Simulation summary

When unstrained TiB2 (P6/mmm) is measured, the resistivity is 6.7 μΩ cm (single crystal, 298 K, 16.5 and 90 deg orientation to growth axis). When hexagonal TiB₂ (+2% biaxial strain in the (0001) plane) is calculated with r2SCAN, the intrinsic resistivity at 300 K is 7.9 uOhm cm.

We ran r2SCAN on NiAs-type CuSn and found that its intrinsic resistivity at 300 K is 6.0 uOhm cm.

Experiment gives unstrained WC (P-6m2) a resistivity of 19 μΩ cm. When δ-WC (-1.2% uniaxial strain along [0001]) is calculated with PBEsol, the intrinsic resistivity at 300 K is 10.5 uOhm cm.

We ran PBEsol on Li₂YB₂C [I4/mmm, #139] and found that its intrinsic resistivity at 300 K is 34.3 uOhm cm.

In experiments on AlRu (Pm-3m), the resistivity is 14.3 μΩ cm (polycrystal, 300 K, van der Pauw). When CsCl-type AlRu is calculated with r2SCAN, the intrinsic resistivity at 300 K is 6.9 uOhm cm.

We ran PBEsol on MoZr [Pm3̄m, #221] (remark: doubtful) and found that its intrinsic resistivity at 300 K is 31.4 uOhm cm.

Experiment gives unstrained K (Im-3m) a resistivity of 6.15 μΩ cm (DC). We ran r2SCAN on body-centered cubic K (+2% uniaxial strain along [110], other dimensions held) and found that its intrinsic resistivity at 300 K is 3.8 uOhm cm.

Experiment gives unstrained Zr (hcp, P63/mmc) a resistivity of 40.5 μΩ cm (273 K). We ran PBEsol on α-Zr [P63/mmc] (+2% biaxial strain in the (0001) plane, other dimensions held) and found that its intrinsic resistivity at 300 K is 51.4 uOhm cm.

When unstrained TiN (rock-salt, Fm-3m) is measured, the resistivity is 25 μΩ cm. When TiN (+2.4% uniaxial strain along [111], other dimensions held) is calculated with r2SCAN, the intrinsic resistivity at 300 K is 19.5 uOhm cm.

As measured, unstrained Ir (fcc, Fm-3m) has a resistivity of 5.1 μΩ cm (293 K). When Ir (+3.6% uniaxial strain along [001]) is calculated with PBEsol, the intrinsic resistivity at 300 K is 5.0 uOhm cm.

When AlTi₂B [P6₃/mmc, #194] is calculated with r2SCAN, the intrinsic resistivity at 300 K is 31.1 uOhm cm.

We ran r2SCAN on Al2SbP [R-3m] and found that its intrinsic resistivity at 300 K is 20.3 uOhm cm.